Simulation summary

Task: estimate the optB88-vdW result for pyrophanite (MnTiO3) (space group R-3).
Answer: calculated least direct gap 1.37 eV

Task: estimate the revPBE+D3 result for KSi₂P₃ (space group C2/c).
Answer: calculated least direct gap 1.13 eV

Q: What does an optimally tuned hybrid with spin-orbit coupling give for Sb₅O₇I (space group P2₁/c) (geometry optimized at the r²SCAN+rVV10 level)?
A: The calculated least direct gap is 4.25 eV.
As measured, Sb5O7I (P21/c) has an optical gap of 3.3 eV (2MC, single crystal, 298 K, optical absorption edge).

Task: estimate the PBE0 result for InPS₄ (space group I4̄) (geometry: r2SCAN).
Answer: calculated least direct gap 4.33 eV
When it is measured, the band gap is 3.44 eV.

Task: estimate the G₀W₀@HSE06 result for tetragonal TlInSe₂ (geometry optimized at the r²SCAN+rVV10 level).
Answer: calculated least direct gap 1.64 eV
Experiment gives TlInSe2 (I4/mcm) a smallest direct gap of 1.36 eV (TlSe type, single crystal, forbidden direct transition, extrapolated to zero pressure, optical absorption).

Q: What does HISS give for CeMoO₄Cl (space group Pc) (lattice parameters and atomic positions from r2SCAN+U)?
A: The calculated least direct gap is 3.88 eV.

Task: estimate the HSE06+D3 result for In₆S₇ (space group P2₁/m).
Answer: calculated least direct gap 0.63 eV
In experiments on it, the band gap is 0.64 eV (single crystal, electrical conductivity and Hall coefficient against temperature).

Q: What does HSEsol give for δ-Y₂S₃?
A: The calculated least direct gap is 2.22 eV.
As measured, Y2S3 (P21/m) has a band gap of 2.58 eV (monoclinic).